Formula & Space group & System & Theory & K_0 [GPa] & measured \\
\hline
B2 ZnY & - & at 0.5 GPa & DFT (PBEsol) & 68 & ZnY (Pm-3m) at ambient pressure: bulk modulus = 64.2 GPa (single crystal, from single-crystal elastic constants) \\
Al7Ni & C2/m, #12 & - & DFT (PBEsol) & 102 & - \\
YNiSe & Amm2, #38 & - & hybrid DFT (HSE06) & 113 & - \\
MgHf3N4 & Pm-3m & - & PET-MAD-S 1.6 (machine-learned potential) & 244 & - \\
GaYSc2N4 & C2/m, #12 & - & HISS & 210 & - \\
AlB5Sb5As & Pm, #6 & - & DFT (PBEsol) & 96 & - \\
Mo3TaNb2 & P4mm, #99 & - & PET-OMat-S (machine-learned potential) & 214 & - \\
hexagonal-diamond Ge & - & - & PET-OMAD-S (machine-learned potential) & 60 & Ge (Fd-3m): bulk modulus = 77 GPa (298 K) \\
Hg6SeS5 & P1, #1 & - & MACE-MPA-0+D3(BJ) (machine-learned potential) & 26 & - \\
Zr6PtIn & Pm-3 & - & DFT (PBEsol) & 123 & - \\
AgCuScY & P4mm, #99 & - & PET-MAD-S 1.6 (machine-learned potential) & 72 & - \\
ZnZrHf & P6_3/mmc, #194 & - & hybrid DFT (HSE06) & 103 & - \\
AuYSSe & Cmm2, #35 & - & MACE-MPA-0 (machine-learned potential) & 60 & - \\
Pb2RbCsI6 & Pmn2_1, #31 & - & DFT (PBEsol) & 13 & - \\
AlCuLa2 & Pmm2, #25 & - & DFT (PBEsol) & 52 & - \\
ZrMgSiO5 & Cc, #9 & - & DFT (PBEsol) & 111 & - \\